* In₁.₇₉₂Sc₀.₂₀₈O₃ (space group #206), configurationally random alloy: DFT-r2SCAN atomic volume 13 Å3/atom
* tetragonal WO₃ (space group #130): DFT-r2SCAN atomic volume 14 Å3/atom [experimental value: volume 13.74 Å³/atom (diffraction)]
* CuAlTe₀.₅Se₁.₅ (space group #122), configurationally random alloy: r²SCAN+rVV10 atomic volume 23 Å3/atom
* NiS2 (space group R-3m): r²SCAN+rVV10 atomic volume 19 Å3/atom [experimental value: NiS2 (Pa-3): volume 15.33 Å³/atom (diffraction)]
* Re₂N (rhenium nitride) (space group #194): DFT-r2SCAN atomic volume 11 Å3/atom
* Sn₀.₈₅₇Cr₀.₁₄₃Se₂ (space group #164), configurationally random alloy: r²SCAN+rVV10 atomic volume 25 Å3/atom
* SrZr₀.₂₅Sn₀.₇₅O₃ (space group #62), configurationally random alloy: DFT-r2SCAN atomic volume 13 Å3/atom
* Pb₀.₇₄₃Cd₀.₂₅₇Te (space group #225), configurationally random alloy: r²SCAN+rVV10 (remark: The semilocal gap was 0.16 eV narrower at other k-points than at the end members' valleys, so the gap is too wide by about that) atomic volume 32 Å3/atom